Calculated properties

formula; symmetry; case; expt.; method; result
NiAs-type titanium(II) sulfide; -; (0001) biaxial strain, ε = +0.75%; unstrained TiS (P63/mmc): a = 3.305, c = 6.36 Å, density = 4.46 g/cm³; DFT-LDA; "unit cell dimension a 3.207 Å; c-axis length 6.315 Å; calculated density 4.719 g/cm3; mean NN distance 2.433 Å; minimum distance from Ti to its nearest neighbors 2.433 Å; largest Ti–ligand distance in the first coordination shell 2.433 Å"
Zn2NCl; P3m1, no. 156; (0001) biaxial strain, ε = +3%; -; PBE+D3(BJ); "unit cell dimension a 3.547 Å; c-axis length 6.367 Å; calculated density 4.314 g/cm3; mean NN distance 2.075 Å; minimum distance from Cl to its nearest neighbors 2.467 Å; largest Cl–ligand distance in the first coordination shell 2.467 Å"
Pt2S2SeTe; C2/m; -0.5% uniaxial strain along [010]; -; r²SCAN+D3(BJ); "unit cell dimension a 12.63 Å; b 3.677 Å; c-axis length 12.76 Å; calculated density 8.374 g/cm3; mean NN distance 2.449 Å; minimum distance from Te to its nearest neighbors 2.622 Å"
TmGd2Pd4Ge4; Immm, no. 71; -; -; PBE+U; "unit cell dimension a 4.230 Å; b 7.081 Å; c-axis length 14.08 Å"
InAg3O2; Cmme; at 6 GPa; -; r2SCAN meta-GGA; "unit cell dimension a 6.168 Å; b 8.372 Å; c-axis length 7.475 Å; calculated density 8.095 g/cm3; mean NN distance 2.118 Å; minimum distance from Ag to its nearest neighbors 2.101 Å"
SiSn; Imm2, no. 44; (001) biaxial strain, ε = +1.2%; -; GGA-PBEsol; "unit cell dimension a 4.245 Å; b 4.298 Å; c-axis length 17.80 Å; calculated density 4.502 g/cm3; mean NN distance 2.549 Å; minimum distance from Sn to its nearest neighbors 2.597 Å"
ScZrRu3Ni3; P-4m2, no. 115; -; -; GGA-PBEsol; "unit cell dimension a 3.842 Å; c-axis length 7.403 Å; calculated density 9.354 g/cm3; mean NN distance 2.649 Å; minimum distance from Zr to its nearest neighbors 2.691 Å; largest Zr–ligand distance in the first coordination shell 2.716 Å"
CaMn4BiO7; C2; -; -; PBE+U; "unit cell dimension a 9.037 Å; b 9.133 Å; c-axis length 6.366 Å; conventional unit cell angle β 134.5 degrees"
Sr3MgPtO6; R-3c, no. 167; [1-100] axis strained uniaxially by -1.6%; unstrained Sr3MgPtO6 (K4CdCl6 type, R-3c): a = 9.648, c = 11.117 Å (powder, X-ray Rietveld refinement); GGA-PBE; "unit cell dimension a 9.627 Å; c-axis length 11.26 Å; calculated density 6.305 g/cm3; mean NN distance 2.178 Å; minimum distance from Sr to its nearest neighbors 2.468 Å; largest Sr–ligand distance in the first coordination shell 2.758 Å"
hafnia; Pca2_1, no. 29; (001) biaxial strain, ε = -1.2%; unstrained HfO2 (phase not stated): density = 10.01 g/cm³; GGA-PBE; "unit cell dimension a 5.224 Å; b 5.009 Å; c-axis length 5.136 Å; calculated density 10.40 g/cm3; mean NN distance 2.067 Å; minimum distance from Hf to its nearest neighbors 2.037 Å"
Ta2Pt2SSe7; Pm, no. 6; (001) biaxial strain, ε = +2.25%; -; PBE+D3(BJ); "unit cell dimension a 6.174 Å; b 3.629 Å; c-axis length 11.29 Å; calculated density 8.775 g/cm3; mean NN distance 2.508 Å; minimum distance from Pt to its nearest neighbors 2.401 Å"
Mo3Fe3Sn2; Amm2, no. 38; [001] axis strained uniaxially by -2.4%; -; GGA-PBEsol; "unit cell dimension a 4.493 Å; b 5.561 Å; c-axis length 9.629 Å; calculated density 9.564 g/cm3; mean NN distance 2.583 Å; minimum distance from Sn to its nearest neighbors 2.700 Å"